DFT results

Calculations on rhombohedral ordered Mg₀.₇₅Zn₀.₂₅S₀.₂₅Te₀.₇₅ [R3m, rhombohedral] with r2SCAN yield a computed energy band gap of 1.98 eV.

Calculations on tetragonal Ni₂LaP₂ [I4/mmm, tetragonal] (at p = 6 GPa) with HSE06 yield a computed energy band gap of 0.00 eV. Experimentally, Ni2LaP2 (I4/mmm) at ambient pressure has a band gap of 0 eV (a metal, no gap).

With vdW-DF3-opt2, we obtain for VNi2Si3 [P-4m2] a computed energy band gap of 0.00 eV.

With rev-vdW-DF2, we obtain for trigonal HgCd₅Se₄Te₂ [P3m1, trigonal] ([112̄0] axis strained uniaxially by +3%) (remark: doubtful: the gap is so narrow that the bands may be crossed or inverted) a computed energy band gap of 0.10 eV.

Calculations on In2PdNi [P4/mmm] (+2.25% shear strain between [001] and [100]) with rev-vdW-DF2 yield a computed energy band gap of 0.00 eV.

With HSE06, we obtain for hexagonal GeSb₄Te₇ ([11̄00] axis strained uniaxially by +2.4%) a computed energy band gap of 0.39 eV. As measured, GeSb4Te7 (amorphous) has an optical gap of 0.5 eV (film, optical transmission).

With WC, we obtain for monoclinic GaAlS₂Te [Cc, monoclinic] a computed energy band gap of 1.90 eV.

With LDA+SOC, we obtain for tetragonal PbAlMn [I4mm, tetragonal] a computed energy band gap of 0.00 eV.